First-principles data

compound & space group & method & remark & result & expt. \\
\hline
Cu2GaAlO4 & P-3m1 & DFT-r2SCAN & - & average Bader volume per Cu atom 13.7 Å3; average Bader volume per Ga atom 6.7 Å3; average Bader volume per Al atom 3.3 Å3; average Bader volume per O atom 11.5 Å3 & - \\
Sc3HfPd4 & R-3m & DFT-r2SCAN & - & C11 186 GPa; C12 105 GPa; C13 95.5 GPa; C33 166 GPa; C44 39.8 GPa; C14 2.2 GPa & - \\
Au$_{8}$Ga intermetallic & Immm & DFT-r2SCAN & - & E$_{f}$ 0.0 eV/atom & - \\
Mg$_{2}$Ag$_{3}$Zn intermetallic & Cmmm & DFT-r2SCAN & - & number of 4d electrons per silver atom in filled states 9.9; occupied Ag 4d band center relative to the Fermi level -5.40 eV; number of 3d electrons per zinc atom in filled states 10; occupied Zn 3d band center relative to the Fermi level -7.71 eV & - \\
Ca$_{2}$In$_{6}$Ga intermetallic & Cmmm & DFT-r2SCAN & - & abs. cross section per particle volume (small sphere in water, 400–700 nm) 12 μm²/μm³; abs. cross section per particle volume (small sphere in water, 700–1350 nm) 2.8 μm²/μm³ & - \\
Zr2TeS3 & C2/m & r²SCAN+SOC & - & energy separation of the spin-split valence bands 0.00 meV; spin-splitting parameter α of the valence band 0.00 eV Å; energy separation of the spin-split conduction bands 0.00 meV; spin-splitting coefficient α$_{CB}$ 0.00 eV Å & - \\
barium lutetium oxide (Ba$_{2}$Lu$_{2}$O$_{5}$) & P4/mmm & DFT-r2SCAN & - & hole effective mass in the ab plane 1.2 mₑ & - \\
ScRuIn$_{2}$ intermetallic & Cmcm & DFT-r2SCAN & - & color coordinate L* 78; CIE a* -1; b* value -1; chroma in the CIE L*a*b* colour space 1 & - \\
magnesium nickel palladium germanide (Mg$_{2}$NiPdGe$_{2}$) & Ibam & DFT-r2SCAN & - & Ni 3d PDOS at E$_{F}$ (states/eV/Ni atom) 0.80; Pd 4d PDOS at E$_{F}$ (states/eV/Pd atom) 0.38; Ge 4s PDOS at E$_{F}$ (states/eV/Ge atom) 0.051; Ge 4p PDOS at E$_{F}$ (states/eV/Ge atom) 0.66 & - \\
LaYInGa intermetallic & P4mm & DFT-r2SCAN & - & number of 5s electrons per indium atom in filled states 1.2; occupied In 5s band center relative to the Fermi level -5.59 eV; number of 5p electrons per indium atom in filled states 2.1; occupied In 5p band center relative to the Fermi level -1.85 eV; number of 4s electrons per gallium atom in filled states 1.2; occupied Ga 4s band center relative to the Fermi level -6.18 eV & - \\
Ba3LaNb3O12 & R3m & DFT-HSE06 & - & computed direct gap E$_{g}$^dir 4.24 eV; computed electronic band gap E$_{g}$ with SOC included 4.22 eV & Ba3LaNb3O12 (R-3): band gap = 4.07 eV (powder, diffuse reflectance onset) \\
LaYMg$_{2}$Ag$_{4}$ intermetallic & R$\bar{3}$m & DFT-r2SCAN & - & G-modulus 15.7 GPa; E-modulus 43.3 GPa; transverse contraction ratio 0.38; density 6.51 g cm⁻³; bulk modulus B 56.1 GPa; elastic anisotropy index Aᵁ 1.3 & - \\
CaBi2O4 & C2/c & DFT-r2SCAN & - & average net Bader charge per Ca atom 1.62 e; average net Bader charge per Bi atom 1.77 e; average net Bader charge per O atom -1.29 e & - \\
strontium nickel silver arsenide (Sr$_{2}$NiAgAs$_{2}$) & P$\bar{6}$m2 & DFT-r2SCAN & - & average net Bader charge per Sr atom 1.43 e; average net Bader charge per Ni atom -0.29 e; average net Bader charge per Ag atom -0.30 e; average net Bader charge per As atom -1.13 e & - \\
TbHSe & P$\bar{6}$m2 & DFT-r2SCAN & - & E$_{f}$ -1.7 eV/atom & - \\
nickel nitride (Ni$_{8}$N) & Fm$\bar{3}$m & DFT-r2SCAN & - & average Bader volume per Ni atom 10.5 Å3; average Bader volume per N atom 7.1 Å3 & - \\
ordered Ta$_{0.5}$Nb$_{0.5}$Rh & P4/mmm & DFT-r2SCAN & - & G-modulus 84.0 GPa; E-modulus 226 GPa; transverse contraction ratio 0.35; density 12.7 g cm⁻³; bulk modulus B 245 GPa; elastic anisotropy index Aᵁ 1.5 & - \\
La3Cu2Al4 & C2/m & DFT-r2SCAN & - & C44 40.4 GPa; C55 13.6 GPa; C66 34.0 GPa; C15 16.1 GPa; C25 -1.0 GPa; C35 2.4 GPa & - \\
CsSnSe3 & P-1 & DFT-HSE06 & - & computed direct gap E$_{g}$^dir 2.14 eV; computed electronic band gap E$_{g}$ with SOC included 1.89 eV; computed direct band gap with SOC 2.10 eV & - \\
ErNiGa$_{4}$ intermetallic & Cmcm & DFT-r2SCAN & - & absorptive part of the interband relative permittivity at 3 eV 19; absorptive part of the interband relative permittivity at 5 eV 7.9 & - \\
scandium platinum gallium germanide (Sc$_{3}$PtGa$_{3}$Ge$_{2}$) & P$\bar{6}$2m & DFT-r2SCAN & - & electric field gradient V$_{zz}$ at Sc 0.56 ×10²¹ V/m²; η of the EFG at Sc 0.75; Sc quadrupolar coupling constant C$_{Q}$ (absolute value) 2.96 MHz; highest Sc NQR frequency 0.597 MHz; electric field gradient V$_{zz}$ at Ga -6.17 ×10²¹ V/m²; η of the EFG at Ga 0.29 & - \\
Sr4AsP2 & I-42d & r²SCAN+rVV10 & - & real dielectric function ε$_{1}$(633 nm) 5.1; imaginary part of the relative permittivity at 633 nm 0.24 & - \\
zirconium tin nitride (Zr$_{6}$SnN) & R$\bar{3}$ & DFT-r2SCAN & - & C15 -9.1 GPa & - \\
magnesium copper silicide (Mg$_{2}$CuSi) & Amm2 & DFT-r2SCAN & - & worst-axis resistivity scaling figure of merit ρ$_{0}$ × λ 20.2 ×10⁻¹⁶ Ω m² & - \\
La$_{6}$MgGe$_{2}$Se$_{14}$ & P3 & r²SCAN+rVV10 & - & shortest Ge–Se bond length 2.31 Å; shortest Mg–Se bond length 2.76 Å; shortest La–Se bond length 2.99 Å & - \\
Sc$_{3}$Pd$_{4}$Zn$_{2}$ intermetallic & C2/m & DFT-r2SCAN & metallic, and in good metals electrons carry most of the heat & Pugh ratio (K/G) 3.16; v$_{l}$ 4.63 km s⁻¹; v$_{t}$ 2.18 km s⁻¹; average elastic wave velocity v$_{m}$ 2.46 km s⁻¹; T$_{Debye}$ 286 K; κ$_{min}$ 0.76 W/(m·K) & - \\
Ba2Au3Sn4Ge & P-4m2 & DFT-r2SCAN & - & abs. cross section per particle volume (small sphere in water, 400–700 nm) 17 μm²/μm³; abs. cross section per particle volume (small sphere in water, 700–1350 nm) 5.8 μm²/μm³ & - \\
Y$_{2}$CTe & R3m & DFT-r2SCAN & - & abs. cross section per particle volume (small sphere in water, 400–700 nm) 9.0 μm²/μm³; abs. cross section per particle volume (small sphere in water, 700–1350 nm) 3.4 μm²/μm³ & - \\
LaCe$_{2}$O$_{4}$I & P4/mmm & r²SCAN+U & - & number of 5d electrons per lanthanum atom in filled states 1.1; La 5d-band center vs. VBM (occupied states) -4.51 eV; number of 4f electrons per lanthanum atom in filled states 0.2; La 4f-band center vs. VBM (occupied states) -3.48 eV; number of 5d electrons per cerium atom in filled states 1.3; Ce 5d-band center vs. VBM (occupied states) -4.51 eV & - \\
rubidium silver rhenium oxide (RbAgRe$_{2}$O$_{8}$) & C2/m & DFT-r2SCAN & - & average Bader volume per Rb atom 26.6 Å3; average Bader volume per Ag atom 18.9 Å3; average Bader volume per Re atom 11.7 Å3; average Bader volume per O atom 17.0 Å3 & - \\
silver platinum selenide (AgPt$_{2}$Se$_{4}$) & P2/m & DFT-r2SCAN & - & E$_{f}$ -0.4 eV/atom & - \\
TlFe2AuCl8 & P-1 & r²SCAN+U+rVV10 & - & separation of the two highest valence bands in the VBM spin channel 0.01 eV & - \\